{"compound": "MnP-type tungsten phosphide", "method": "LDA", "D(E) averaged from about 0.2 eV below to about 0.2 eV above EF [states/eV per atom]": 0.400}
{"compound": "Co2NiPd", "space_group": "P4/nmm", "method": "r2SCAN", "remark": "without LO-TO splitting", "maximum zone-center phonon frequency (no LO-TO splitting) [cm^-1]": 273}
{"compound": "triclinic C14H10Br4FeS9", "space_group": "P-1, #2", "system": "at a pressure of 4 GPa", "method": "r2SCAN+D3(BJ)", "net spin moment [Bohr magnetons per atom]": 0.13}
{"compound": "tetragonal AgCoLa2", "space_group": "P4/mmm, #123", "method": "PBEsol", "E_form [eV per atom]": -0.10}
{"compound": "tetragonal GaAg2Au2", "space_group": "P4/mbm, #127", "system": "uniaxial strain ∥ [110]: -3%, transverse dimensions constant", "method": "r2SCAN", "D(E) averaged from about 0.2 eV below to about 0.2 eV above EF [states/eV per atom]": 0.303, "uniaxial tensile stress (negative in compression) [GPa]": -4.910}
{"compound": "orthorhombic Ge2N2O", "space_group": "Cmc21, #36", "system": "ε_[010] = +1%, uniaxial", "method": "PBEsol", "remark": "without LO-TO splitting", "maximum zone-center phonon frequency (no LO-TO splitting) [cm^-1]": 882}
{"compound": "orthorhombic Al2PAs", "space_group": "Pmn21, #31", "system": "ε_[010] = -2.4%, uniaxial", "method": "PBEsol", "remark": "without LO-TO splitting", "maximum zone-center phonon frequency (no LO-TO splitting) [cm^-1]": 447}
{"compound": "hexagonal zinc cyanamide", "space_group": "P63/mmc, #194", "method": "PET-OMat-S (machine-learned potential)", "E_form [eV per atom]": -0.08}
{"compound": "Sc4BSb2", "space_group": "I4/mmm", "method": "revTPSS", "computed VBM–CBM gap [eV]": 0.00}
{"compound": "C15 Co2Sc", "method": "r2SCAN", "remark": "doubtful", "E_form [eV per atom]": -0.31, "observed": "formation enthalpy = -97.5 kJ/mol (give or take 0.022, by direct synthesis calorimetry)"}
{"compound": "Zr8Ru3Zn", "space_group": "P4/mmm", "method": "HSE06", "E_form [eV per atom]": -0.46}
{"compound": "orthorhombic Ag4CaBaGe2S8", "space_group": "P222, #16", "method": "HSE06", "E_form [eV per atom]": -0.83}
{"compound": "hexagonal ReSTe", "space_group": "P63mc, #186", "method": "r2SCAN+D3(BJ)", "mean atomic volume [Å3/atom]": 20.6, "observed": "ReSTe (F-43m): volume = 21.11 Å³/atom (296 K, diffraction)"}
{"compound": "trigonal Be7MgS5Se3", "space_group": "P3m1, #156", "method": "PBEsol", "harmonic mean of the directional hole effective masses [mₑ]": 0.572, "median ħω of optical transitions [eV]": 6.779}
{"compound": "orthorhombic Mo3Al2Nb3", "space_group": "Immm, #71", "method": "MACE-MPA-0 (machine-learned potential)", "E_form [eV per atom]": -0.16}
{"compound": "tetragonal Al3Ni2Ru4Ti2Si", "space_group": "I4mm, #107", "system": "-1% isotropic strain within the (001) plane", "method": "LDA", "D(E) averaged from about 0.4 eV below to about 0.4 eV above EF [states/eV per atom]": 0.402}
{"compound": "monoclinic Ta2Se3", "space_group": "P21/m, #11", "system": "-0.75% isotropic strain within the (100) plane", "method": "r2SCAN", "D(E) averaged from about 0.2 eV below to about 0.2 eV above EF [states/eV per atom]": 0.385, "strain energy per atom [meV/atom]": 1.084, "average in-plane normal stress (+ tensile, − compressive) [GPa]": -1.270}
{"compound": "orthorhombic CuTaTe5", "space_group": "Cmcm, #63", "method": "BEEF-vdW", "mean atomic volume [Å3/atom]": 29.5}
{"compound": "tetragonal Co5VNb4", "space_group": "P4/mmm, #123", "method": "PBEsol", "cell length a [angstrom]": 2.757, "lattice parameter c [angstrom]": 17.28, "mass density [g/cc]": 9.066, "mean NN distance [angstrom]": 2.561}
{"compound": "MgHg2STe2", "space_group": "P3m1", "method": "vdW-DF-cx", "E_form [eV per atom]": -0.51}
{"compound": "tetragonal HfTi3CN3", "space_group": "P4/mmm, #123", "method": "PBEsol+DMFT", "largest screened d-shell local moment in the paramagnetic phase [μ_B]": 0.140, "largest instantaneous d-shell magnetic moment [μ_B]": 1.458, "quasiparticle mass enhancement": 1.173}
{"compound": "CsCl-type barium oxide", "method": "AK13", "computed VBM–CBM gap [eV]": 2.64, "observed": "BaO (Fm-3m): band gap = 4.2 eV (single crystal)"}
{"compound": "V2TiReS8", "space_group": "Amm2", "method": "r2SCAN+D3(BJ)", "mass density [g/cc]": 4.671, "mean NN distance [angstrom]": 2.352, "cell length a [angstrom]": 12.06, "b-axis length [angstrom]": 6.344, "lattice parameter c [angstrom]": 11.02}
{"compound": "Al2STe2", "space_group": "Imm2", "method": "HSEsol", "electron effective mass [mₑ]": 0.36}